{"compound": "WP", "space_group": "P-6m2", "method": "r2SCAN", "volume [Å³ per atom]": 14.5, "lab value": "WP (Pnma): volume = 14.39 Å³/atom (diffraction)"}
{"compound": "CaGa₅", "space_group": "F-43m", "system": "external pressure of 2 GPa", "method": "WC", "volume [Å³ per atom]": 19.1}
{"compound": "body-centered cubic Nb", "system": "under biaxial strain of -0.75% in the (001) plane", "method": "PET-OMAD-S (machine-learned potential)", "volume [Å³ per atom]": 17.4, "lab value": "unstrained Nb (Im-3m): volume = 18.07 Å³/atom (diffraction)"}
{"compound": "Hf₃Zr₂C₂N₃", "space_group": "R3m", "method": "PW91", "volume [Å³ per atom]": 12.3}